GaInSe2Te (space group R3m), at a pressure of 3 GPa | PBE+D3(BJ) | volume per atom 23.1 A^3/atom
BaO6Pb2Sr (space group P4/mmm) | GGA-PBEsol | volume per atom 15.4 A^3/atom
AuLiO (space group C2/c), at a pressure of 2.5 GPa | r²SCAN | volume per atom 12.9 A^3/atom
In4S3Te3 (space group C2/m) | PBE+D3(BJ) | volume per atom 26.2 A^3/atom
BaSnSr (space group Imm2) | GGA-PBE | volume per atom 42.8 A^3/atom
BaS2 (space group Cmce) | PBE+D3(BJ) | volume per atom 29.5 A^3/atom [expt.: BaS2 (C2/c): volume = 29.04 Å³/atom (diffraction)]
PtS2 (space group P-3m1) | LDA | volume per atom 16.5 A^3/atom [expt.: volume = 18.26 Å³/atom (diffraction)]
Ga6AlP3As4 (space group R3m) | GFN1-xTB (tight binding) | volume per atom 23.0 A^3/atom